Compound & Space group & Method & Result & experiment \\
\hline
LiTl2ScCl6 & R-3 & r²SCAN+rVV10 & highest vibration at Γ, without the longitudinal shift 315 cm⁻¹ & - \\
MgGa2Br8 & P-1 & r²SCAN+rVV10 & highest vibration at Γ, without the longitudinal shift 307 cm⁻¹; frequency of the strongest Raman line 204 cm⁻¹; scattering efficiency of the strongest Raman line above 50 cm⁻¹ 372.9 10⁻⁹ per cm and steradian; scattering efficiency of all the Raman lines above 50 cm⁻¹, longitudinal ones aside 973.7 10⁻⁹ per cm and steradian; share of the strongest Raman line in the area of all above 50 cm⁻¹, longitudinal ones aside 38 % & - \\
K3CaIrH6 & P312 & r2SCAN & highest vibration at Γ, without the longitudinal shift 2090 cm⁻¹; lowest optical vibration -144 cm⁻¹ & - \\
cotunnite-type SnCl2 & Pnma & r²SCAN+rVV10 & highest vibration at Γ, without the longitudinal shift 246 cm⁻¹; strongest Raman line between 120 and 400 cm⁻¹ 202 cm⁻¹; scattering efficiency of the strongest Raman line between 120 and 400 cm⁻¹ 643.6 10⁻⁹ per cm and steradian; scattering efficiency of all the Raman lines between 120 and 400 cm⁻¹, longitudinal ones aside 1812.0 10⁻⁹ per cm and steradian; share of the strongest Raman line between 120 and 400 cm⁻¹ in the spectrum's area 19 % & - \\
K3(N3)2Cl & P4/mmm & r2SCAN & highest vibration at Γ, without the longitudinal shift 2224 cm⁻¹; strongest Raman line between 120 and 400 cm⁻¹ 130 cm⁻¹; scattering efficiency of the strongest Raman line between 120 and 400 cm⁻¹ 1.2 10⁻⁹ per cm and steradian; scattering efficiency of all the Raman lines between 120 and 400 cm⁻¹, longitudinal ones aside 1.4 10⁻⁹ per cm and steradian; share of the strongest Raman line between 120 and 400 cm⁻¹ in the spectrum's area 0.0 % & - \\
Cs2GeCl2F4 & I4/mmm & r²SCAN+rVV10 & highest vibration at Γ, without the longitudinal shift 580 cm⁻¹; strongest Raman line between 120 and 400 cm⁻¹ 263 cm⁻¹; scattering efficiency of the strongest Raman line between 120 and 400 cm⁻¹ 62.8 10⁻⁹ per cm and steradian; scattering efficiency of all the Raman lines between 120 and 400 cm⁻¹, longitudinal ones aside 79.6 10⁻⁹ per cm and steradian; share of the strongest Raman line between 120 and 400 cm⁻¹ in the spectrum's area 43 % & - \\
BaI2·H2O & Pnma & r²SCAN+rVV10 & highest vibration at Γ, without the longitudinal shift 3676 cm⁻¹; strongest Raman line between 120 and 400 cm⁻¹ 349 cm⁻¹; scattering efficiency of the strongest Raman line between 120 and 400 cm⁻¹ 15.8 10⁻⁹ per cm and steradian; scattering efficiency of all the Raman lines between 120 and 400 cm⁻¹, longitudinal ones aside 32.1 10⁻⁹ per cm and steradian; share of the strongest Raman line between 120 and 400 cm⁻¹ in the spectrum's area 4 % & - \\
scheelite-type strontium molybdate & I4_1/a & r2SCAN & highest vibration at Γ, without the longitudinal shift 902 cm⁻¹; strongest Raman line between 120 and 400 cm⁻¹ 326 cm⁻¹; scattering efficiency of the strongest Raman line between 120 and 400 cm⁻¹ 148.5 10⁻⁹ per cm and steradian; scattering efficiency of all the Raman lines between 120 and 400 cm⁻¹, longitudinal ones aside 379.4 10⁻⁹ per cm and steradian; share of the strongest Raman line between 120 and 400 cm⁻¹ in the spectrum's area 17 % & highest zone-centre phonon 888 cm⁻¹ (spontaneous Raman) \\